DFT results

wurtzite CdS (P6₃mc, No. 186) by PET-MAD-S 1.6 (machine-learned potential) (remark: without LO-TO splitting) -> highest zone-center phonon 301 cm-1 [expt.: CdS (F-43m): highest zone-centre phonon = 246 cm⁻¹ (film, 4.1 nm, 100 K, in situ resonant Raman)]
ordered GaP₀.₅As₀.₂₅Sb₀.₂₅ (Pmm2, No. 25) by r2SCAN+D3(BJ) -> computed band gap 0.83 eV
ordered Cd₀.₂₅Zn₀.₇₅O (P1, No. 1), P1 ordering, 42% unlike pairs by DFT (PBEsol) -> density 6.009 g/cm³, mean distance to the nearest neighbour 1.996 Å, lattice constant a 3.309 Å, lattice constant b 5.767 Å, lattice constant c 6.318 Å
Pb2TiSnO6 (P4/mmm) by MACE-MPA-0 (machine-learned potential) -> lowest optical phonon at the zone centre (negative if imaginary) -235.5 cm⁻¹
scandium indium sulfide (ScInS₃) (Cm, No. 8) by MACE-MPA-0 (machine-learned potential) -> volume 22.1 Å³/atom
HfZrTi2O8 (Cmm2), -0.5% uniaxial strain along [100] by r2SCAN meta-GGA (remark: without LO-TO splitting) -> highest zone-center phonon 808 cm-1
thallium copper iodide (TlCuI₃) (P6₃/mmc, No. 194) by DFT (PBE) -> computed band gap 0.00 eV
InGa2PBi2 (P3m1) by PBE+D3(BJ) (remark: doubtful: it includes the strain energy of another functional's geometry) -> formation energy 0.05 eV/atom
Pb2ZrTiO6 (Pmm2), +3% biaxial strain in the (001) plane by DFT (PBEsol) (remark: doubtful: the cells may differ in a second way, such as a distortion that only some of them made, so their differences needn't come from the stated change) -> hole mass (harmonic mean over directions) 0.568 m_e, energy relative to the unstrained cell 5.469 meV/atom
gamma-SnF2 (P41212) by PET-OMat-S (machine-learned potential) -> volume 19.4 Å³/atom [expt.: SnF2 (P212121): volume = 18.11 Å³/atom (diffraction)]
magnesium zinc telluride (MgZn₂Te₃) (Imm2, No. 44), under biaxial strain of +3% in the (001) plane, other dimensions fixed by DFT (PBE) -> hole mass (harmonic mean over directions) 0.236 m_e
lanthanum yttrium oxide (LaYO₃) (P3m1, No. 156), uniaxial strain ∥ [0001]: +1.5%, transverse dimensions constant by GW (G₀W₀@PBE) -> computed smallest direct gap 6.170 eV
Mo2SSe3 (P3m1) by PBE+D3(BJ) -> energy relative to the P-6m2 order -2.653 meV/atom
Zr2AlC MAX phase (P63/mmc), -3% biaxial strain in the (0001) plane by DFT (PBEsol) -> density of states within about 0.2 eV of the Fermi level 0.418 states/eV per atom, energy relative to the unstrained cell 30.40 meV/atom, mean in-plane stress, positive in tension -9.669 GPa
C5 Nb2 Si3 (R3m, No. 160) by DFT (PBE) -> computed band gap 0.00 eV
nickel chromium oxide (NiCrO₄) (Pnma, No. 62) by PBEsol+U -> magnetic moment 0.33 μB/atom
CsCl-type FeSi by r2SCAN meta-GGA (remark: doubtful) -> density of states within about 0.2 eV of the Fermi level 0.191 states/eV per atom, mean Fermi velocity 1.943 10⁵ m/s
ordered AgI₀.₅Br₀.₅ (P4/mmm, No. 123) by SevenNet-0 (machine-learned potential) -> volume 25.5 Å³/atom
Au-Ga-Sn compound Au₄GaSn (R3, No. 146) by DFT (PBEsol) -> density of states within about 0.2 eV of the Fermi level 0.302 states/eV per atom
ordered WSe₁.₅Te₀.₅ (P3m1, No. 156), +0.5% (0001) biaxial strain by rev-vdW-DF2 -> lattice constant a 3.376 Å, lattice constant c 13.32 Å, density 9.252 g/cm³, mean distance to the nearest neighbour 2.585 Å, shortest distance from Te to its first shell of neighbours 2.721 Å, longest distance from Te to its first shell of neighbours 2.721 Å
lanthanum yttrium aluminum oxide (LaYAl₂O₆) (R32, No. 155), -0.5% uniaxial deformation along [0001] by HSE06@PBE -> computed smallest direct gap 6.739 eV
FeIrNi2 (Pmm2) by MACE-MPA-0 (machine-learned potential) -> formation energy -0.06 eV/atom
tungsten molybdenum chromium nitride (W₂MoCrN₄) (P3̄m1, No. 164) by DFT-LDA (remark: doubtful) -> lowest optical phonon at the zone centre (negative if imaginary) 102.3 cm⁻¹
ordered Ge₀.₅Sn₀.₅O (P4mm, No. 99) by rev-vdW-DF2 -> lattice constant a 3.724 Å, lattice constant c 4.619 Å, density 5.790 g/cm³, mean distance to the nearest neighbour 2.136 Å